silica (SiO$_{2}$) (#5)
functional: PBE0
theoretical smallest valence-to-conduction band gap at the same k-point: 8.329 eV
expt.: SiO2 (P42/mnm): optical gap = 8.75 eV (single crystal, 290 K, optical absorption threshold)

Hf2SnSSe5 (Cm), +3% uniaxial strain along [010]
functional: HSE06+D3(BJ)
theoretical smallest valence-to-conduction band gap at the same k-point: 0.803 eV
energy difference ΔE with respect to the unstrained lattice: 7.001 meV atom⁻¹
tension-positive uniaxial stress: 3.086 GPa

ZnGeN2 (I-42d), +1% biaxial strain in the (001) plane
functional: PBE0
theoretical smallest valence-to-conduction band gap at the same k-point: 3.587 eV
expt.: unstrained ZnGeN2 (Pna21): band gap = 3.2 eV (powder, diffuse reflectance at room temperature)

Cu4Hg2SiGeS8 (Pm), -1% uniaxial strain along [100]
functional: CAM-B3LYP
theoretical smallest valence-to-conduction band gap at the same k-point: 4.288 eV

copper(I) dicyanamide (CuC$_{2}$N$_{3}$) (#63)
functional: TASK
theoretical smallest valence-to-conduction band gap at the same k-point: 3.042 eV

Pb$_{3}$CdTe$_{4}$ (#47)
functional: HSE
remark: doubtful: the gap is so narrow that the bands may be crossed or inverted
theoretical smallest valence-to-conduction band gap at the same k-point: 1.064 eV

half-Heusler ZrPtPb
functional: HSEsol
theoretical smallest valence-to-conduction band gap at the same k-point: 2.039 eV

Ga2Al2As3Bi (Fmm2)
functional: r2SCAN0
theoretical smallest valence-to-conduction band gap at the same k-point: 1.903 eV

ZrRhBi (#216)
functional: GW (G0W0@PBEsol)
theoretical smallest valence-to-conduction band gap at the same k-point: 1.349 eV

NbIrSn (F-43m)
functional: evGW0@PBEsol
theoretical smallest valence-to-conduction band gap at the same k-point: 1.743 eV

lithium metagermanate (Li$_{2}$GeO$_{3}$) (#36)
functional: DSH
theoretical smallest valence-to-conduction band gap at the same k-point: 7.714 eV
expt.: optical gap = 6.0 eV

Na2LaBiTeS3 (Pm)
functional: GW (G0W0@r2SCAN)
theoretical smallest valence-to-conduction band gap at the same k-point: 2.953 eV

AlSc$_{2}$In$_{3}$N$_{6}$ (#156)
functional: DSH
theoretical smallest valence-to-conduction band gap at the same k-point: 2.913 eV

ScCu$_{2}$GaO$_{4}$ (#164), at 8 GPa
functional: HSE
theoretical smallest valence-to-conduction band gap at the same k-point: 3.645 eV

2H-SiC (P63mc), started as wurtzite
functional: HSE
theoretical smallest valence-to-conduction band gap at the same k-point: 5.087 eV
expt.: SiC (cubic, F-43m): smallest direct gap = 6.0 eV (300 K)

BaHfP$_{2}$O$_{8}$ (#164), +1.5% biaxial strain in the (0001) plane
functional: r2SCAN+rVV10
theoretical smallest valence-to-conduction band gap at the same k-point: 4.992 eV

silver antimonate (AgSbO$_{3}$) (#12)
functional: evGW0@r2SCAN
theoretical smallest valence-to-conduction band gap at the same k-point: 1.967 eV
expt.: AgSbO3 (Fd-3m): optical gap = 2.3 eV (at room temperature, by spectroscopic ellipsometry, on a polished pressed pellet)

CaMgBiCl (#166)
functional: LAK
theoretical smallest valence-to-conduction band gap at the same k-point: 1.629 eV

AuNbF6 (Fm-3m)
functional: PBE0
theoretical smallest valence-to-conduction band gap at the same k-point: 5.008 eV

SrNa$_{6}$F$_{8}$ (#148), on the lattice of SrAg6F8
functional: DFT-LDA
theoretical smallest valence-to-conduction band gap at the same k-point: 5.011 eV

Ge3Si6C (Cm), -3% uniaxial strain along [001]
functional: HSE
theoretical smallest valence-to-conduction band gap at the same k-point: 0.896 eV
energy difference ΔE with respect to the unstrained lattice: 11.40 meV atom⁻¹
tension-positive uniaxial stress: -6.497 GPa

Mg$_{3}$BAsO$_{3}$ (#194)
functional: r2SCAN50
theoretical smallest valence-to-conduction band gap at the same k-point: 3.624 eV

GaAl2P2As (I-4m2), +1.5% uniaxial strain along [110]
functional: HSE
theoretical smallest valence-to-conduction band gap at the same k-point: 2.435 eV

InAl2PAs2 (I-4m2), at 1 GPa
functional: MGGAC
theoretical smallest valence-to-conduction band gap at the same k-point: 2.326 eV